DFT results

At the PBEsol level, In4Si3GeO14 (space group P1) (remark: doubtful: the cell isn't fully relaxed) shows a static relative permittivity of 11.
According to MS1, PtAg5 (space group P2/m) has a theoretical electronic band gap of 0.0 eV.
At the LDA level, Cs3RbSe2 (space group P-4m2) (at 0.5 GPa) shows a static relative permittivity of 6.
At the PBEsol level, LiYPtSn (space group F-43m) shows a mean atomic volume of 18 Å³ per atom.
According to vdW-DF2, In2GaTe3 (space group P-3m1) (-2% biaxial strain in the (0001) plane) has a mean atomic volume of 34 Å³ per atom.
At the LDA level, Na2LiSb (space group Fm-3m) (remark: doubtful: it includes the strain energy of another functional's geometry) shows an energy relative to the composition-weighted average of Li3Sb and Na3Sb in their Fm-3m forms of 110.2 meV atom⁻¹.
At the rVV10 level, Pt2SSe2Te (space group P3m1) shows a bulk modulus B0 of 48 GPa.
According to r²SCAN, In3Sc2Os (space group P4/mmm) has a density of states within about 0.2 eV of the Fermi energy of 0.470 states/eV per atom.
According to HSE06, SrPbTeO6 (space group P312) has a theoretical electronic band gap of 3.4 eV.
According to HSE06, InAl2NAs2 (space group Imm2) (-2.25% biaxial (100) strain at constant perpendicular cell length) has a lowest ω_opt(Γ) (< 0 if imaginary) of 100.9 cm-1.
At the r²SCAN level, PtZnSi (space group P4/nmm) shows a ρλ along the c-axis of 13.40 10⁻¹⁶ Ω m².
According to PBEsol, CoAl4 (space group I4/m) (remark: without LO-TO splitting) has a highest optical phonon frequency at Γ of 396 cm-1.
According to r²SCAN, Ta2Pd (space group P4/nmm) (P = 2 GPa) has a mean atomic volume of 17 Å³ per atom.
According to SevenNet-l3i5 (machine-learned potential), CaAuF5 (space group P-1) has a Hill-averaged shear modulus GH of 11.29 GPa, a Young's modulus E in the Hill approximation of 27.97 GPa, a Poisson's ratio (Hill) of 0.239, a longitudinal sound speed in the polycrystalline material of 2.765 km s⁻¹, an aggregate shear-wave velocity VS of 1.619 km s⁻¹ and a Debye temperature from elastic constants of 202.8 K.
At the RPA@r2SCAN level, HfRuNiSi2 (space group I-4m2) (remark: doubtful: it includes the strain energy of another functional's geometry) shows a ΔEf of -0.6 eV per atom.
At the PBEsol level, Mg2LaTaO6 (space group R-3) (remark: doubtful) shows a conduction-band effective mass of 1.05 m_0.
At the HSE12 level, Ga2Te5 (space group I4/m) (ε_[100] = +0.75%, uniaxial) shows a theoretical minimum vertical band gap of 1.938 eV, an elastic strain energy of 0.220 meV atom⁻¹ and a uniaxial tensile stress (negative in compression) of 0.277 GPa. In the lab, Ga2Te5 (I4/m) shows a smallest direct gap of 1.36 eV (film, optical absorption corrected for scattering).
At the r2SCAN+rVV10 level, cubic spinel CdIn2O4 ((111) plane strained biaxially by -1.2%) shows a mean atomic volume of 14 Å³ per atom. In the lab, unstrained CdIn2O4 (Fd-3m) shows a volume of 13.75 Å³/atom (diffraction).
According to LDA, PtN2O2 (space group R-3m) (remark: doubtful: it relaxed to a cell whose proportions differ from the given one's by over 8%) has a mean atomic volume of 13 Å³ per atom.
According to PBEsol, TiNb2V2N5 (space group P3m1) has a bulk modulus B0 of 327 GPa.
At the PET-OMAD-S (machine-learned potential) level, VW4 (space group R-3m) shows a lowest ω_opt(Γ) (< 0 if imaginary) of 154.8 cm-1.
According to PBEsol, Al5P2As2Sb (space group Imm2) (P = 2 GPa) (remark: without LO-TO splitting) has a highest optical phonon frequency at Γ of 435 cm-1.
At the PET-MAD-S 1.6 (machine-learned potential) level, Mg2Zn3O5 (space group R-3m) shows a κl,avg (300 K) of 7.703 W/mK, a basal-plane (⊥ c) lattice thermal conductivity at T = 300 K of 8.635 W/mK, a lattice thermal conductivity in the c direction at 300 K of 5.839 W/mK and an average κL at 300 K (isotopically pure) of 7.849 W/mK.
According to HSE12s, Sc4PdNi2Cu (space group R-3m) (+4.5% shear strain between [0001] and [1-100]) has a theoretical electronic band gap of 0.0 eV.
According to TPSS, CaInPd2 (space group P4/mmm) has a mean atomic volume of 19 Å³ per atom.
According to LDA, spinel Si3N4 (ε_[001] = +2.4%, uniaxial) has a theoretical electronic band gap of 3.1 eV. When unstrained Si3N4 (c (cubic), Fd-3m) is measured, the band gap is 4.8 eV.
According to r2SCAN+D3(BJ), Nb4S5Se3 (space group P3m1) has an elastic modulus C33 of 50.31 GPa, an elastic modulus C44 of 6.26 GPa and a Poisson's ratio (Hill) of 0.301.
According to HSE12s, Ti3Rh2NiGaAl2 (space group Amm2) has a mean atomic volume of 14 Å³ per atom.
At the r²SCAN level, Zr2Co2Ag (space group Immm) ((001) plane strained biaxially by +0.75%) shows a longest Ag bond length in the first coordination shell of 2.657 Å and an εzz (z normal to the (001) plane) of -0.783 %.
According to r²SCAN, HfV2C2 (space group Immm) (remark: without LO-TO splitting) has a highest optical phonon frequency at Γ of 689 cm-1.
At the r²SCAN level, LaInAlGe2 (space group P3m1) shows a density of states within about 0.2 eV of the Fermi energy of 0.355 states/eV per atom.
At the r2SCAN+D3(BJ) level, TiCl4 (space group I-42m) (remark: without LO-TO splitting) shows a highest optical phonon frequency at Γ of 484 cm-1.